First-principles data

Crystal & Symmetry & System & Method & Result & expt. \\
\hline
CdZn3O4 & P-4m2 & - & PBE & a 3.346 Å; cell parameter along the c axis 9.601 Å & - \\
In3GaSe3S & P3m1 & - & PBE+D3(BJ) & a 3.923 Å; cell parameter along the c axis 16.56 Å & - \\
trigonal palladium germanide (Pd2Ge) & P31m & silicon at the germanium position (Si_Ge) (site 1 of 2), on 1 of 9 sublattice sites & PBEsol & a 6.653 Å; cell parameter along the c axis 3.439 Å; average distance from the impurity site to the 9 nearest atoms 2.539 Å; volumetric strain based on volume per atom -0.381 % & - \\
ScBiO3 & R3c & Hf substituting for Sc, 1 in 6 & PBEsol & a 5.741 Å; cell parameter along the c axis 14.28 Å; average distance from the impurity site to the 6 nearest atoms 2.083 Å; volumetric strain based on volume per atom 0.559 % & - \\
rhombohedral LiNbO3 & R3c & fluorine at the oxygen position (F_O), on 1 of 24 sublattice sites & r²SCAN & a 5.147 Å; cell parameter along the c axis 13.90 Å; average distance from the impurity site to the 4 nearest atoms 2.194 Å; volumetric strain based on volume per atom 0.564 % & - \\
trigonal ZrPtSe3Te & P3m1 & antimony at the tellurium position (Sb_Te), on 1 of 4 sublattice sites & r2SCAN+D3(BJ) & a 3.828 Å; cell parameter along the c axis 11.54 Å; average distance from the impurity site to the 3 nearest atoms 2.633 Å; volumetric strain based on volume per atom -1.416 % & - \\
ilmenite-type ZnSiO3 & R-3 & - & PBE & a 4.804 Å; cell parameter along the c axis 14.00 Å & a = 4.746, c = 13.757 Å (ilmenite) \\
Ag & - & - & PBE & a 4.148 Å; D_calc 10.04 g cm⁻³; mean NN distance 2.933 Å; mean nearest-neighbour (NN) distance of silver for a coordination number of 12 2.933 Å & a = 4.086 Å (fcc, 298 K), density 10.5 g/cm³ (bulk) \\
marcasite FeTe2 & Pnnm & - & PBEsol & a 5.164 Å; b 6.156 Å; cell parameter along the c axis 3.834 Å; D_calc 8.476 g cm⁻³; mean NN distance 2.514 Å; shortest interatomic contact 2.514 Å & a = 5.29, b = 6.27, c = 3.86 Å (on the paper's own axes), density 8.07 g/cm³ (marcasite, from X-ray cell) \\
rhombohedral sodium chromium selenide (NaCrSe2) & R-3m & platinum at the chromium position (Pt_Cr), 25% Pt doping & PBEsol & a 3.739 Å; cell parameter along the c axis 20.24 Å; average distance from the impurity site to the 6 nearest atoms 2.556 Å; volumetric strain based on volume per atom 1.160 % & - \\
LiInO2 & I41/amd & - & PBEsol & a 4.334 Å; cell parameter along the c axis 9.284 Å; D_calc 5.856 g cm⁻³; mean NN distance 2.172 Å; shortest interatomic contact 2.172 Å & a = 4.316, c = 9.347 Å (tetragonal, α-LiFeO2 type, X-ray diffraction) \\
monoclinic Hf2ZrSe4Te2 & C2/m & antimony at the selenium position (Sb_Se) (next to 2 Hf and 1 Zr), 25% Sb doping & PBE+D3(BJ) & a 14.27 Å; b 3.733 Å; cell parameter along the c axis 9.093 Å; average distance from the impurity site to the 3 nearest atoms 2.912 Å; volumetric strain based on volume per atom -0.883 % & - \\
hexagonal hafnium molybdenum nitride (HfMoN2) & P-6m2 & - & PBE & a 3.638 Å; cell parameter along the c axis 4.439 Å; D_calc 9.872 g cm⁻³; mean NN distance 2.100 Å; shortest interatomic contact 2.100 Å & - \\
tetragonal Co-Al compound CoAl3 & P4/mmm & gold at the cobalt position (Au_Co), on 1 of 8 sublattice sites & r²SCAN & a 2.745 Å; cell parameter along the c axis 7.458 Å; average distance from the impurity site to the 12 nearest atoms 2.650 Å; volumetric strain based on volume per atom 1.911 % & - \\
Si3CGe2 & Imm2 & - & PBEsol & a 3.599 Å; b 10.94 Å; cell parameter along the c axis 5.165 Å; D_calc 3.943 g cm⁻³; mean NN distance 2.078 Å; shortest interatomic contact 1.904 Å & - \\
trigonal magnesium cadmium zinc oxide (MgCdZnO3) & P3m1 & - & PBE & a 3.140 Å; cell parameter along the c axis 7.808 Å & - \\
t-ZrO2 & - & fluorine at the oxygen position (F_O), on 1 of 16 sublattice sites & r²SCAN & a 3.623 Å; cell parameter along the c axis 5.192 Å; average distance from the impurity site to the 2 nearest atoms 2.166 Å; volumetric strain based on volume per atom 0.463 % & - \\
In3Al2P5 & Imm2 & - & PBEsol & a 4.037 Å; b 20.17 Å; cell parameter along the c axis 5.705 Å & - \\
cubic scandium niobium iridium boride (ScNbIr6B) & F-43m & tantalum at the niobium position (Ta_Nb), on 1 of 4 sublattice sites & PBE & a 8.039 Å; average distance from the impurity site to the 12 nearest atoms 2.841 Å; volumetric strain based on volume per atom -0.005 % & - \\
alpha-Li3N & - & - & PBEsol & a 3.609 Å; cell parameter along the c axis 3.849 Å; D_calc 1.332 g cm⁻³; mean NN distance 2.004 Å; shortest interatomic contact 1.925 Å & a = 3.665, c = 3.889 Å, density 1.27 g/cm³ \\
cubic HfOS & P2_13 & arsenic at the sulfur position (As_S), on 1 of 8 sublattice sites & PBEsol & a 5.646 Å; average distance from the impurity site to the 11 nearest atoms 2.938 Å; volumetric strain based on volume per atom 0.862 % & - \\
trigonal Au-Cu-Sn compound AuCuSn2 & P-3m1 & - & PBE & a 4.313 Å; cell parameter along the c axis 5.333 Å; D_calc 9.623 g cm⁻³; mean NN distance 2.720 Å; shortest interatomic contact 2.667 Å & a = 4.26, c = 5.269 Å (single crystal, X-ray diffraction) \\
anti-CdI2-type CTa2 & - & - & PBEsol & a 3.098 Å; cell parameter along the c axis 4.924 Å; D_calc 15.17 g cm⁻³; mean NN distance 2.180 Å; shortest interatomic contact 2.180 Å & a = 3.106, c = 4.946 Å (293 K, diffraction), density 15 g/cm³ \\
monoclinic chromium telluride (Cr5Te8) & C2/m & titanium at the chromium position (Ti_Cr) (7-fold site), on 1 of 10 sublattice sites & LDA & a 11.41 Å; b 7.682 Å; cell parameter along the c axis 8.728 Å; average distance from the impurity site to the 7 nearest atoms 2.749 Å; volumetric strain based on volume per atom 0.593 % & - \\